First-principles data

monoclinic Ba3RuP3 in C2/m | r²SCAN (remark: the magnetic order is undecided) | maximum local magnetic moment 0.25 μ_B | μ_0M_s 0.00 T | spin polarization ratio at the Fermi energy (absolute value) 0.00 % | FM stabilisation energy against the most favourable competing order -4 meV per magnetic atom
orthorhombic CoSe2 in Pnma | derived from a Pourbaix diagram (r2SCAN, with tabulated energies of ions and oxides) | highest energy above the Pourbaix hull per Co atom at pH 0 for potentials from −0.2 to 0.2 V 0.74 eV
triclinic Cu3ZrO4 in P1 | r²SCAN | enthalpy of formation -1.72 eV per atom
triclinic DyAl2PBr6 in P-1 | r2SCAN+rVV10 | mass density 3.93 g/cc | formation energy with respect to competing phases 61 meV per atom
BiMoS3 in P1 | r2SCAN+rVV10 | enthalpy of formation -0.71 eV per atom
γ′-Ni3Al | r²SCAN | maximum local magnetic moment 0.36 μ_B | μ_0M_s 0.24 T | spin polarization ratio at the Fermi energy (absolute value) 60 % | FM stabilisation energy against the most favourable competing order 27 meV per magnetic atom; vs measured: ordered moment = 0.075 μB (cubic Cu3Au type (L1_2), for Ni, magnetisation), saturation moment per atom = 0.0563 μB (magnetization measurement)
Li2CdGe in Fm-3m, (111) surface | r2SCAN+D4 | electron work function 3.32 eV
monoclinic BiRuO4 in C2/c | r2SCAN+rVV10 | maximum local magnetic moment 1.34 μ_B | μ_0M_s 0.00 T | FM stabilisation energy against the most favourable competing order -187.9 meV per magnetic atom
rhombohedral Fe3RhO6 in R3 | r2SCAN+U | mass density 5.91 g/cc | formation energy with respect to competing phases 20 meV per atom
monoclinic GeN in P2_1/m | r²SCAN | enthalpy of formation -0.07 eV per atom
hexagonal Co3AuO6 in P6_3/mmc | r2SCAN+U | mass density 6.82 g/cc | formation energy with respect to competing phases 251 meV per atom | DOS at EF 0.14 per eV per atom
triclinic Ba2MnAlN3 in P-1 | r²SCAN | mass density 5.29 g/cc | formation energy with respect to competing phases 102 meV per atom | cohesion energy 4.52 eV per atom
hexagonal Zr6SnSi2 in P-62m | r²SCAN | enthalpy of formation -0.72 eV per atom
tetragonal LuTaRu4Sn2 in P4/mmm, (112) surface plane | r²SCAN | electron work function 4.44 eV
monoclinic InZr3N5 in Pm | r²SCAN | magnetization M 0.00 Bohr magnetons per atom
Ir2O3 in R-3c, no spin | r²SCAN | mass density 13.06 g/cc | cohesion energy 5.03 eV per atom
rhombohedral NiTeO3 in R-3 | r2SCAN+U | mass density 5.12 g/cc | formation energy with respect to competing phases 18 meV per atom
ε1-Cu3Ge in Pmmn, nonmagnetic calculation | r²SCAN | V/N 12.4 A^3/atom
C2N4Cl2 in P21/c | HSE06+D3 | theoretical Eg (direct) 3.00 eV | mass density 1.94 g/cc | formation energy with respect to competing phases 489 meV per atom
monoclinic Co3MnSe4 in P2/m | r2SCAN+rVV10 (remark: the magnetic order is undecided) | magnetization M 0.50 Bohr magnetons per atom
hexagonal ordered Mg0.8Hg0.2O in P6_3/mmc | r2SCAN+rVV10 | V/N 10.6 A^3/atom
monoclinic TiVO4(NO3) in P2_1/c | r2SCAN+rVV10 | enthalpy of formation -1.95 eV per atom
trigonal CuAl2Sn2P5 in P3m1 | r2SCAN+rVV10 | magnetization M 0.00 Bohr magnetons per atom
tetragonal Zr2GeN4 in P4_2/nmc | r²SCAN | magnetization M 0.00 Bohr magnetons per atom